Computed values

[DFT-PBEsol] gallium(III) nitride (GaN) (remark: the highest polar mode's): Γ-point TO mode frequency = 545 cm-1 [observed: zone-centre TO phonon 561 cm⁻¹ (wurtzite, 298 K, E1, Raman)]
[BEEF-vdW] calcite-type GaBO3 (R-3c): mean atomic volume = 9 Å3/atom [observed: volume 8.53 Å³/atom (100 K, diffraction)]
[r²SCANh] brucite magnesium dihydroxide: G (polycrystalline average) = 42.1 GPa, Young's modulus (isotropic average) = 101 GPa, polycrystalline Poisson's ratio ν = 0.194, stiffness matrix element C11 = 175 GPa, stiffness matrix element C12 = 49.6 GPa, stiffness matrix element C13 = 13.5 GPa [observed: shear modulus 33.4 GPa (Brillouin elastic constants), C11 156.7 GPa (brucite, trigonal, single crystal, 300 K, Brillouin scattering), C12 44.4 GPa (brucite (CdI2-type, trigonal), single crystal, 300 K, Brillouin spectroscopy), C13 12 GPa (brucite, trigonal, single crystal, 300 K, Brillouin scattering)]
[r²SCANh] CsInCl3 (I4/m), on the r2SCAN+rVV10 structure: computed band gap = 2.6 eV [observed: optical gap 3.0 eV (charge-ordered distorted double perovskite, 300 K, optical absorbance)]
[r²SCAN0] PrLuSe3 (Cmcm), on the r2SCAN+rVV10 structure (remark: 4f levels left out): computed min. direct gap = 2.48 eV
[r²SCAN0] CoTiO3 (R-3): m_spin(Co) = 2.64 Bohr magnetons [observed: ordered moment 3.08 μB (ilmenite, for Co, 1.5 K, neutron powder diffraction)]
[MS2] Ba3Bi2TeO9 (P-3c1, trigonal): computed band gap = 2.3 eV
[r²SCAN+D3] NdVO4 (I41/amd): formation energy = -3.3 eV atom⁻¹
[RPBE] EuF2 (Fm-3m): stiffness matrix element C33 = 99.5 GPa, stiffness matrix element C44 = 22.1 GPa, stiffness matrix element C66 = 22.1 GPa [observed: C44 29.91 GPa (single crystal)]
[hybrid DFT (HSE06)] BaGa2Si2O8 (C2/c) (remark: of the electrons alone, at long wavelengths): index of refraction = 1.61, birefringence Δn = 0.0150
[r²SCANh] RbBi2 (Fd-3m, cubic): Debye characteristic temperature = 109 K [observed: Debye temperature 127 K (single crystal, calorimetric, low-temperature specific heat)]
[HSE06+D3] spinel mercury chromium selenide (remark: D3 may have made this false): m_spin(Cr) = 2.97 Bohr magnetons [observed: ordered moment 3 μB (for Cr, 2 K, saturation magnetization per Cr ion)]